Compound, Space group, Method, Atomic volume [Å³/atom], experiment
In4PSb3, Cm, MACE-MPA-0 (machine-learned potential), 33, -
LuInO3 (lutetium indium oxide), R-3, PBEsol, 13, -
In2GaP3 (indium gallium phosphide), P3m1, PBEsol, 24, -
hafnon (hafnium silicate), -, LAK, 11, volume = 10.73 Å³/atom (diffraction)
MgAl intermetallic, R-3m, EAM (force field), 19, -
In3Ga2AlAs6 (indium gallium aluminum arsenide), P3m1, PBEsol, 25, -
Hf2MoWO10 (hafnium molybdenum tungsten oxide), Cm, PBE, 14, -
RuPdSi2 (ruthenium palladium silicide), P21, PBEsol, 13, -
InGaP2, P3m1, PET-OMAD-S (machine-learned potential), 23, -
Mg5ZnO6 (magnesium zinc oxide), C2/m, PET-OMAD-S (machine-learned potential), 9, -
tetragonal strontium titanate, I4/mcm, PBEsol+U, 12, volume = 11.84 Å³/atom (diffraction)
weberite-type La3TaO7, -, PBEsol, 15, -
Al4MgZnO8, F-43m, rigid-ion Morse (force field), 9, -
Zr8CN7, Fm-3m, PBE, 12, -
AlB2-type yttrium diboride, -, r2SCAN, 12, volume = 12.12 Å³/atom (diffraction)
Pt3Te4S2, R3, PBEsol, 22, -